Calculated properties

Formula & Symmetry & System & Functional & Remark & Result & measured \\
\hline
intermetallic Pd8Sn3 & C2/m & - & SevenNet-0 (machine-learned potential) & doubtful: it relaxed to a cell whose proportions differ from the given one's by over 8% & lowest ω_opt(Γ) (< 0 if imaginary) 37.34 cm^-1 & - \\
ordered TiPdCuGa0.5Al0.25In0.25 & I-42m & - & SOGGA11 & - & formation enthalpy -0.5 eV per atom & - \\
YAB (YAl3B4O12) & - & pressure: 8 GPa & PBEsol & - & mean atomic volume 9 Å³/atom & YAl3B4O12 (R32) at ambient pressure: volume 9.02 Å³/atom (diffraction) \\
Au6 B1 Bi2 & Fm-3m & - & HSE12s & doubtful & D(E) averaged from about 0.2 eV below to about 0.2 eV above EF 0.411 states/eV per atom & - \\